Simulation summary

Compound, Symmetry, Case, experiment, Theory, Remark, Result
GaP, R-3m, at 4 GPa, "GaP (cubic, F-43m) at ambient pressure: static permittivity = 11.1", LDA, doubtful, total (electronic + ionic) dielectric constant 13.1
alpha-PbO2-type TiO2, -, uniaxial strain ∥ [010]: +2%, "TiO2 (Pbcn): optical gap = 3.18 eV (nanostructure, roughly, taken as an indirect gap, at an unstated temperature, by EELS and diffuse reflectance, on a nanocrystalline powder)", GFN1-xTB (tight binding), -, calculated energy band gap 2.08 eV
TaW3N4, Pmm2, -, -, SevenNet-0 (machine-learned potential), without LO-TO splitting, top zone-centre optical mode 512 1/cm
BeCd2ZnSe4 (beryllium cadmium zinc selenide), Pm, -, -, PBE+D3, -, calculated Eg^dir 0.930 eV